At the DFT-HSE06 level, Sc4Te7Se (P1) (remark: doubtful) shows a computed VBM–CBM gap of 0.31 eV.
According to ωB97X, AgAl₂AuO₄ (No. 187) (+3% [0001] uniaxial strain) has a computed VBM–CBM gap of 6.16 eV.
According to WC, AuBa (No. 194) (using the BaIr cell parameters) has a computed VBM–CBM gap of 0.00 eV.
According to DFT-HSE06, Ga3P2Sb (I-4m2) (+2.4% biaxial strain in the (001) plane, other dimensions held) has a computed VBM–CBM gap of 1.07 eV. In the lab, Ga3P2Sb (alloy, F-43m) shows a band gap of 1.65 eV (film).
According to GW (G₀W₀@r²SCAN), Na2LaBiTeS3 (Pm) (+0.5% uniaxial strain along [001]) has a computed VBM–CBM gap of 2.77 eV.
According to DFT (LDA), La2AgCu (Fm-3m) has a computed VBM–CBM gap of 0.00 eV.
According to rev-vdW-DF2, PtTi₂W (No. 123) has a computed VBM–CBM gap of 0.00 eV.
At the DD-PBE0 level, AlBN2 (Pm) (+1.2% biaxial strain in the (100) plane) shows a computed VBM–CBM gap of 3.13 eV.
According to HSE12s+SOC, Mg₄PdTl (No. 97) has a computed VBM–CBM gap of 0.00 eV.
At the GFN1-xTB (tight binding) level, ordered Ge₀.₅Si₀.₅C (No. 160) (external pressure of 5 GPa) shows a computed VBM–CBM gap of 0.69 eV.
At the r²SCAN+rVV10 level, BiHgSb (No. 156) shows a computed VBM–CBM gap of 0.00 eV.
According to DFT-PBEsol, Cs₂O₂S₂W (No. 15) has a computed VBM–CBM gap of 2.70 eV.
At the DFT (LDA) level, ordered Zn₀.₅Cd₀.₅S₀.₅Se₀.₅ (No. 8) (-1% (001) biaxial strain) shows a computed VBM–CBM gap of 0.80 eV. In the lab, Zn0.5Cd0.5S0.5Se0.5 (wurtzite, P63mc) shows a band gap of 2.43 eV (film, 300 K, optical transmission).
At the B3PW91 level, ordered Sc₀.₅Al₀.₅N (No. 12) (uniaxially strained by +2% along [100], zero transverse strain) shows a computed VBM–CBM gap of 2.21 eV.
At the HSE03 level, Ca2PAt (R-3m) shows a computed VBM–CBM gap of 2.30 eV.
At the DFT-HSE06 level, CuRu₂W (No. 47) shows a computed VBM–CBM gap of 0.00 eV.
At the DFT-PBEsol level, rock-salt CaSe (Fm-3m) (+1.5% uniaxial strain along [111], other dimensions held) shows a computed VBM–CBM gap of 1.88 eV. Measurements on unstrained CaSe (NaCl type, Fm-3m) find a band gap of 3.85 eV (single crystal, 2 K, indirect, X conduction band to Gamma valence band).
According to DFT-HSE06, YSc5Se3S3 (Cm) has a computed VBM–CBM gap of 0.00 eV.
At the DFT-HSE06 level, Cd₂HfO₆Sn (No. 146) shows a computed VBM–CBM gap of 3.61 eV.
At the DFT-HSE06 level, GaAl3PAs3 (Pm) shows a computed VBM–CBM gap of 2.00 eV.
At the DFT (LDA) level, Be₃CdS₃Se (No. 25) (-1.5% [100] uniaxial strain) shows a computed VBM–CBM gap of 2.31 eV.
At the r²SCAN+D3(BJ) level, ordered Ga₀.₅Al₀.₅P₀.₇₅Sb₀.₂₅ (No. 5) (using the Ga₂Al₂As₃Sb cell parameters) shows a computed VBM–CBM gap of 1.36 eV.
At the r²SCAN+D3(BJ) level, RbHS (Cmcm) (-2% biaxial strain in the (001) plane) shows a computed VBM–CBM gap of 3.64 eV.
According to HSE12s, CuInS₄Sn (No. 82) has a computed VBM–CBM gap of 1.99 eV. As measured, CuInS4Sn (I-4) has a band gap of 1.4 eV (nanostructure, UV-vis absorption).